{"formula": "Cu2ZnSnS4", "sg": "I-42m", "measured": "Cu2ZnSnS4 (I-4): volume 20.02 Å³/atom (293 K, diffraction)", "xc": "r2SCANh", "volume [A^3/atom]": 20}
{"formula": "indium gallium iodide (InGaI₆)", "sg": "C2, no. 5", "xc": "mTASK", "conduction-band effective mass [m_e]": 1.25}